Computed values

Crystal	Space group	Case	experiment	Functional	Remark	Result
HfTiW2N4O4	Cm	-	-	DFT (PBEsol)	-	mean distance from the Ti site to its 6 nearest neighbours 2.084 Å
MoReTe4	C2/m	-1.2% uniaxial strain along [010]	-	rev-vdW-DF2	-	volume 25.4 Å³ per atom
cubic Ba2BiSbO6	-	-2% uniaxial strain along [111]	-	DFT (PBE)	-	calculated smallest direct gap 2.707 eV
h-ZrRuP	P-62m	-	band gap = 0 eV (a metal, no gap)	DFT (PBEsol)	-	calculated band gap 0.00 eV
FeMnPtNi	Pmmm	-	-	DFT (PBEsol)	not the ground state	formation energy -0.09 eV per atom
BeTeO4	I-4	-	-	DFT (PBEsol)	-	formation energy -1.40 eV per atom
Al4P3As	R3m	+4.5% shear strain between [1-100] and [0001]	-	DFT (PBE)	-	static dielectric constant 10.7
Sc3La	Fm-3m	-	-	DFT (r2SCAN)	-	density of states within about 0.2 eV of the Fermi level 1.347 states/eV per atom; mean Fermi velocity 2.693 10⁵ m/s
CuFeC2O6	R-3	-	-	CHGNet 0.3.0 (machine-learned potential)	-	volume 9.9 Å³ per atom
Ir2RhCoAl4	P4/mmm	-	-	RPBE	-	magnetic moment 0.06 μB per atom
CdMn2ZnSe4	Pm	-	-	DFT (PBE)	-	calculated band gap 0.82 eV
CdZn3S2Se2	P3m1	+1.2% uniaxial strain along [1-100]	-	DFT (PBE)	-	volume 23.3 Å³ per atom
Ga2SbI	P-6m2	-	-	rev-vdW-DF2	-	volume 34.4 Å³ per atom
ordered GaP0.875As0.125	F-43m	-	-	DFT (PBE)	-	volume 21.2 Å³ per atom
MgCl2	-	2D sheet	-	WC	-	electron effective mass 0.39 electron masses
CdBr2	-	sheet, -0.75% biaxial strain in its plane	-	DFT (PBEsol)	-	calculated band gap 3.33 eV
Ti7NbC4	R3m	+2.4% biaxial strain in the (10-10) plane	-	PET-MAD-S 1.6 (machine-learned potential)	-	energy relative to the unstrained cell 10.21 meV/atom; mean in-plane stress, positive in tension 5.847 GPa
WMoSTe3	P3m1	-2.4% biaxial strain in the (0001) plane	-	hybrid DFT (HSE06)	-	calculated band gap 0.85 eV
MoAl5	P6322	-	-	DFT (r2SCAN)	-	formation energy -0.27 eV per atom
PdPtS2	P-3m1	-	-	MACE-MPA-0 (machine-learned potential)	-	volume 16.9 Å³ per atom
YInAlN3	C2/m	-	-	PET-OMat-S+D3(BJ) (machine-learned potential)	-	lowest optical phonon at the zone centre (negative if imaginary) 108.0 cm⁻¹
ordered Hg0.5Zn0.5Al3	P4/mmm	-1.2% biaxial strain in the (110) plane	-	DFT (r2SCAN)	doubtful	energy relative to the unstrained cell 2.764 meV/atom
Na6InAuS4	R-3	-	-	DFT (PBE)	-	calculated smallest direct gap 1.071 eV
AgBiO2	Pmc21	-1% biaxial strain in the (001) plane	-	PET-OMAD-S+D3(BJ) (machine-learned potential)	doubtful: it relaxed to a cell whose proportions differ from the given one's by over 8%	volume 14.3 Å³ per atom